EAM (force field) run on Ni1 Pt1 (C2/m, No. 12) finished: volume = 12.6 Å³/atom
r2SCAN run on Al1 Fe5 V2 (C222, No. 21) (remark: doubtful) finished: volume = 12.4 Å³/atom
r2SCAN run on Ga2 O7 V2 (C2/m, No. 12), (110) surface plane, 14.6 Å film finished: mean distance to the nearest neighbour = 1.810 Å, distance between the film's outermost nuclei = 13.88 Å, shortest distance between two atoms = 1.659 Å
r2SCAN-L run on CrVO4-type InPO₄ (Cmcm, No. 63), thallium atom occupying an indium lattice site, 1 in 6 (remark: doubtful: it includes the strain energy of another functional's geometry) finished: substitution energy = 2.74 eV
HSE06+D3(BJ) run on I1 Si1 Te1 (C2/m, No. 12) finished: shear modulus (Hill average) = 13.24 GPa, Young's modulus (Hill average) = 32.77 GPa, Poisson's ratio (Hill average) = 0.237
HSE06 run on Cs1 K1 Se4 Tl2 (I422, No. 97) finished: volume = 33.0 Å³/atom
EV93 run on O12 Si3 W1 Zn3 (R3, No. 146), boron atom occupying a silicon lattice site, 1 in 6 finished: net spin moment of the cell = 1.001 μB, largest spin moment on one atom = 0.517 μB
optB88-vdW run on Ca2IrPdZn (Imm2), (100) surface, 6.2 Å film finished: work function = 2.97 eV
r2SCAN run on Al3 Au1 Si2 Y3 (P31m, No. 157) finished: density of states within about 0.4 eV of the Fermi level = 0.415 states/eV per atom
PBEsol run on Sc3Zr (P4/mmm) finished: volume = 23.1 Å³/atom
PBEsol run on Fe1 V2 W1 (Fm3̄m, No. 225), (110) surface plane, 4.2 Å film finished: surface energy = 3.04 J/m2
r2SCAN run on Y2NiZn (Fm-3m), (110) surface, 4.8 Å film finished: mean distance to the nearest neighbour = 2.656 Å, distance between the film's outermost nuclei = 2.583 Å, shortest distance between two atoms = 2.578 Å
r2SCAN run on GeSi3 (Pmmn), (001) surface, 10.9 Å film, hydrogen-capped finished: electron affinity = 3.67 eV
HSE06 run on CaSnO3 (R-3), Zr substituting for Ca, 1 in 8 finished: theoretical widest gap near the Fermi level = 2.682 eV, theoretical gap between filled and empty levels = 2.257 eV [measured: undoped CaSnO3 (R-3): band gap = 4.4 eV (powder, optical absorption)]
PBEsol+DMFT run on LaCoBC (P4/nmm) finished: largest lasting moment of a d shell in the paramagnet = 0.670 μB, largest instantaneous moment of a d shell = 1.529 μB
r2SCAN+SOC run on Au3 Mo1 Pd12 (P4/mmm, No. 123) finished: density of states within about 0.4 eV of the Fermi level = 1.022 states/eV per atom